Computed values

Calculations on smithsonite (zinc carbonate) (+1.5% biaxial strain in the (10-10) plane) with DFT-PBEsol yield a theoretical electronic band gap of 3.5 eV.

Calculations on B3 calcium telluride with HSE06@PBE yield a theoretical electronic band gap of 3.9 eV. Experimentally, CaTe (Fm-3m) has an optical gap of 4.1 eV.

With GW (G0W0 from PBE), we obtain for cubic ZrO2 (Fm-3m) a theoretical electronic band gap of 4.8 eV. In experiments on it, the band gap is 5.8 eV (cubic fluorite, indirect).

With r2SCAN+rVV10, we obtain for PbGe (P3m1) a theoretical electronic band gap of 0.0 eV.

With HSE06@PBE, we obtain for a two-dimensional structure of WSSe (+2% uniaxial strain along a shortest lattice vector) a theoretical electronic band gap of 2.0 eV.

With optB88-vdW, we obtain for CdRbSb (P4/nmm) (+2.4% biaxial strain in the (001) plane) a theoretical electronic band gap of 0.0 eV.

Calculations on AlGaIn2O6 (Cm) with HSE06@PBE yield a theoretical electronic band gap of 3.5 eV.

With PBE+D3(BJ), we obtain for HfTaS3Te (P3m1) (at 0.5 GPa) a theoretical electronic band gap of 0.0 eV.

With hybrid DFT (HSE06), we obtain for LiAgCSe3 (Cc) (at 6 GPa) a theoretical electronic band gap of 1.4 eV.

Calculations on AlIn3O6 (R3) (+5.4% shear strain between [1-100] and [0001]) with PBE0@PBE yield a theoretical electronic band gap of 3.7 eV.

Calculations on Ga3InSe3S (P3m1) with PBE+D3(BJ) yield a theoretical electronic band gap of 0.7 eV.

Calculations on BaSb2 (P6/mmm) with DFT-PBEsol yield a theoretical electronic band gap of 0.0 eV.

With GW (G0W0 from PBE), we obtain for HfO2 (hafnia) (P42/nmc) a theoretical electronic band gap of 6.4 eV. In the lab, HfO2 (phase not stated) shows a band gap of 5.68 eV.

Calculations on B1 lead selenide (+0.8% biaxial strain in the (110) plane) with DFT (LDA) yield a theoretical electronic band gap of 0.0 eV. In the lab, unstrained PbSe (cubic, Fm-3m) shows a band gap of 0.28 eV.

With HSE06@PBE, we obtain for ZnCdSe2 (I-42d) a theoretical electronic band gap of 1.6 eV. Experimentally, ZnCdSe2 (alloy, F-43m) has a band gap of 2.1 eV (experimental value quoted from Adachi's 2009 compilation).

Calculations on Lu2O3 (lutetia) (R-3c) with HSE06@PBE yield a theoretical electronic band gap of 6.2 eV. Experiment gives Lu2O3 (Ia-3) a band gap of 5.5 eV.